Formula	Space group	experiment	Method	Calculated band gap [eV]
orthorhombic Ba5In4Te4S7	#44	band gap 2.13 eV (optical absorption edge)	r2SCAN+rVV10	1.66
rhombohedral FeO2	#148	-	r2SCAN+U	0.66
orthorhombic LuNi2IrB2	#65	-	r2SCAN meta-GGA	0.00
Cs3AgI4	P-421c	-	r2SCAN+rVV10	3.65